formula  symmetry  case  method  result  measured
CoZr₃Ni₂Si₃  P3m1, No. 156  biaxially strained by -3% in the (0001) plane  DFT (r2SCAN)  density of states N(E) averaged over approximately EF ± 0.2 eV 0.465 states/eV per atom; strain energy 17.47 meV atom⁻¹; average in-plane normal stress (+ tensile, − compressive) -5.703 GPa  -
tetragonal pentatantalum trisilicide  -  -  PET-OMat-S (machine-learned potential)  mean atomic volume 16 Å³/atom  volume = 15.44 Å³/atom (diffraction)